DFT results

Compound & Space group & Case & Method & Remark & Ionization energy [eV] & experiment \\
\hline
Li₂ZnSi₃ (lithium zinc silicide) & P3m1 & (112̄0) slab, 4.1 Å film & PBE & - & 3.74 & - \\
1T-SnSe2 & P-3m1 & sheet, 3 layers & LDA & - & 5.95 & - \\
AlBN₂ & R3m & (112̄0) slab, 5.7 Å film & PBE & - & 5.30 & - \\
scheelite-type SrMoO4 & I41/a & (001) surface, 6.1 Å film & PBEsol & - & 7.10 & - \\
rutile tin dioxide & - & (1 0 0) slab, 12.1 Å film & PBE & - & 7.96 & SnO2 (rutile, P42/mnm): ionisation energy 8.5 eV \\
Sb2Se2Te & R3m & sheet, 2 layers & PBE+D3(BJ) & doubtful & 5.39 & - \\
alpha-GeTe & R3m & (11-20) surface, 4.2 Å film & PBEsol & - & 4.64 & - \\
BaCa₂As₂ (barium calcium arsenide) & Cmc2₁ & (1 0 0) slab, 6.9 Å film & WC & - & 2.97 & - \\
BiSbSe₃ & Pnma & (1 0 0) slab, 11.6 Å film & HSE06@PBE & - & 5.66 & - \\
MgGeP2 & I-42d & (110) surface, 6.1 Å film & r2SCAN & - & 5.46 & - \\
Sc₄InN₅ (scandium indium nitride) & I4/m & (0 0 1) slab, 4.5 Å film & LDA & - & 4.27 & - \\
zinc-blende indium arsenide & F4̄3m & (1 1 0) slab, 17.2 Å film & PBE & - & 4.75 & ionisation energy 5.42 eV ((110) face) \\
AlIn₂PAs₂ & Imm2 & (0 1 0) slab, 6.2 Å film & SCAN & - & 5.22 & - \\
CdCl2-type nickel chloride & R3̄m & two-dimensional crystal, 3 layers & r2SCAN & - & 7.21 & - \\
WS₂ (tungsten disulfide) & P6₃/mmc & two-dimensional crystal, 4 layers & HSE06@PBE & - & 5.27 & WS2 (R3m): ionisation energy 5.74 eV (film, 1 layer) \\
InGaS₃ (indium gallium sulfide) & Cm & (0 1 0) slab, 3.8 Å film & HSE06@PBE & - & 6.49 & - \\
K₂PtS₂ (potassium platinum sulfide) & Immm & (0 1 0) slab, 13.7 Å film & HSE06@PBE & - & 4.77 & - \\
wurtzite ZnSe & P63mc & (10-10) surface, 6.9 Å film & PBEsol & - & 5.67 & ZnSe (phase not stated): ionisation energy 6.82 eV (photothreshold) \\
Hf₄P₂SeS₃Cl₂ & - & two-dimensional crystal & r2SCAN+rVV10 & doubtful & 5.54 & - \\
CdTe (cadmium telluride) & - & (110) slab, about 9 Å thick, with S for the outermost Te & LDA & - & 5.66 & - \\
SnSiO4 & P-421m & (100) surface, 8.9 Å film & PBEsol & - & 7.64 & - \\
MgSiO₃ (magnesium metasilicate) & C2/m & (1 0 0) slab, 20.8 Å film & HSE06@PBE & - & 7.96 & - \\
MoSeTe & - & sheet & PBEsol & doubtful & 5.54 & - \\
Al₂CS & R3m & (112̄0) slab, 8.6 Å film & PBEsol & - & 4.66 & - \\